{"formula": "Sc2Co3Al", "case": "(10-10) film, about 9 Å thick (on the ordered crystal's own axes), with Ir for the outermost Co", "xc": "HSE12s", "density of states within about 0.2 eV of the Fermi level [states/eV per atom]": 0.465, "spin polarisation near the Fermi level [%]": 13.13, "largest spin moment on one atom [μB]": 2.144}
{"formula": "TbNiSb2", "sg": "P4/nmm", "xc": "HSE06", "density of states within about 0.2 eV of the Fermi level [states/eV per atom]": 0.936, "spin polarisation near the Fermi level [%]": -57.57, "largest spin moment on one atom [μB]": 5.991}
{"formula": "La2RuNi3", "sg": "R-3m", "xc": "HISS+SOC", "density of states within about 0.4 eV of the Fermi level [states/eV per atom]": 0.501}
{"formula": "Ac4Ag4O4SeS3", "sg": "I4mm", "xc": "MACE-MPA-0 (machine-learned potential)", "bulk modulus [GPa]": 73}
{"formula": "Co2RuNiCu3", "sg": "Fmm2", "xc": "r2SCAN+rVV10", "magnetic moment [μB/atom]": 0.6}
{"formula": "ZrPdAg(11-20)", "sg": "P6_3/mmc", "case": "4.7 Å film", "xc": "LDA", "work function [eV]": 4.4}
{"formula": "Ba5Bi3", "sg": "P6_3/mcm", "case": "tellurium-on-bismuth substitution, 1 in 12", "xc": "HSE06", "density of states within about 0.4 eV of the Fermi level [states/eV per atom]": 0.343}
{"formula": "Au8Ag3Al2", "sg": "Cmmm", "xc": "TM", "theoretical band gap [eV]": 0.0}
{"formula": "Ca2PbI6", "sg": "P-31m", "case": "freestanding sheet, 2 layers", "xc": "vdW-DF3-opt1", "theoretical smallest direct gap [eV]": 3.400}
{"formula": "FeIr5(0 1 0)", "sg": "Cm", "case": "8.1 Å film", "xc": "r2SCAN", "work function [eV]": 4.8}
{"formula": "TaVGe", "sg": "P-62m", "xc": "PBEsol+DMFT", "largest lasting moment of a d shell in the paramagnet [μB]": 0.638, "largest instantaneous moment of a d shell [μB]": 1.951}
{"formula": "Cu3AgZn2Si2S8", "sg": "P1", "xc": "PBEsol", "formation energy [eV/atom]": -0.6}
{"formula": "V2IrRh5", "sg": "Amm2", "xc": "r2SCAN", "density [g/cm³]": 12.46, "mean distance to the nearest neighbour [Å]": 2.644, "lattice constant a [Å]": 4.289, "lattice constant b [Å]": 5.376, "lattice constant c [Å]": 9.348, "mean distance from V to its 12 nearest neighbours [Å]": 2.669}
{"formula": "Y2Ag2Mg2Ga", "sg": "Cm", "xc": "PET-MAD-S 1.6 (machine-learned potential)", "volume [Å³/atom]": 22}
{"formula": "CaMgAu4In2", "sg": "R-3m", "xc": "HSE06", "remark": "doubtful: it includes the strain energy of another functional's geometry", "formation energy [eV/atom]": -0.5}
{"formula": "Hf3Ge2(1 0 1)", "sg": "P4/mbm", "case": "9.7 Å film", "xc": "HSE06", "theoretical band gap [eV]": 0.0, "observed": "bulk Hf3Ge2 (P4/mbm): band gap 0 eV (metallic, no gap)"}
{"formula": "CdZn4S4Se", "sg": "I-4m2", "case": "bromine-on-selenium substitution, 1 in 5", "xc": "LDA", "remark": "doubtful: it includes the strain energy of another functional's geometry", "substitution energy [eV]": 1.0}
{"formula": "Hg3Se2Te(0 1 0)", "sg": "Cc", "case": "13.3 Å film", "xc": "HSE06", "electron affinity [eV]": 4.6}
{"formula": "Sc3Pd2Al3Si(10-10)", "sg": "P-62m", "case": "6.1 Å film", "xc": "WC", "work function [eV]": 3.1}
{"formula": "Y3Mn2Ni7", "sg": "C2/m", "xc": "HSE06", "density of states within about 0.4 eV of the Fermi level [states/eV per atom]": 0.388, "spin polarisation near the Fermi level [%]": -18.74, "largest spin moment on one atom [μB]": 3.826}
{"formula": "Cd2SnPbP4", "sg": "I-4", "xc": "PBEsol", "shear modulus (Hill average) [GPa]": 27.31, "Young's modulus (Hill average) [GPa]": 71.24, "highest zone-centre vibration of the computed cell [cm⁻¹]": 327.8, "energy of mixing from CdSnP2 and CdPbP2 in the I-42d structure [meV/atom]": 0.721, "Poisson's ratio (Hill average)": 0.304, "longitudinal speed of sound in a polycrystal [km/s]": 4.229}
{"formula": "Ba2ZnAsSb", "sg": "P21/m", "xc": "HISS", "theoretical smallest direct gap [eV]": 1.137}
{"formula": "TiAlN", "sg": "I-4m2", "case": "zirconium-on-titanium substitution, 1 in 10", "xc": "r2SCAN+rVV10", "remark": "doubtful: it includes the strain energy of another functional's geometry", "substitution energy [eV]": 0.2}
{"formula": "Rb2KOCl(1 1 0)", "sg": "Cmcm", "case": "11.8 Å film", "xc": "HSE06", "theoretical band gap [eV]": 1.8}
{"formula": "chromium aluminum carbide (Cr2AlC)", "sg": "R-3m", "case": "(11-20)-oriented surface, 7.0 Å film", "xc": "HSE12s", "remark": "doubtful: it includes the strain energy of another functional's geometry", "surface energy [J/m2]": 1.4}
{"formula": "Fe9Al2In10", "sg": "C2", "xc": "HSE06", "magnetic moment [μB/atom]": 1.1}
{"formula": "Pt5Cu6Zn", "sg": "Immm", "xc": "r2SCAN+D3(BJ)", "remark": "doubtful: the average over energy may be far from the value at the Fermi level itself, and can even change the other way", "density of states within about 0.4 eV of the Fermi level [states/eV per atom]": 0.557}
{"formula": "HfPtPd2", "case": "(100) film, about 10 Å thick ({110} on the underlying tetragonal axes), with Cu for the outermost Pd", "xc": "PBEsol", "density of states within about 0.2 eV of the Fermi level [states/eV per atom]": 0.540}
{"formula": "W2Cr2CN3", "sg": "P-6m2", "case": "silicon-on-carbon substitution, 1 in 4", "xc": "r2SCAN", "lattice constant a [Å]": 2.825, "lattice constant c [Å]": 11.02, "mean distance from the doped site to its 6 nearest neighbours [Å]": 2.244, "change in volume per atom [%]": 3.323}
{"formula": "scandium nickel borocarbide (ScNi2B2C)", "sg": "I4/mmm", "case": "(1 0 0)-oriented surface, 8.4 Å film", "xc": "HSE06", "theoretical band gap [eV]": 0.0, "observed": "bulk ScNi2B2C (I4/mmm): band gap 0 eV (a metal, no gap)"}
{"formula": "TaNbCAs", "sg": "P-3m1", "case": "Sn substituting for As, 1 in 8", "xc": "PBEsol", "substitution energy [eV]": 1.6}
{"formula": "CaGe3(1 0 1)", "sg": "I4/mmm", "case": "12.6 Å film", "xc": "r2SCAN", "surface energy [J/m2]": 0.6}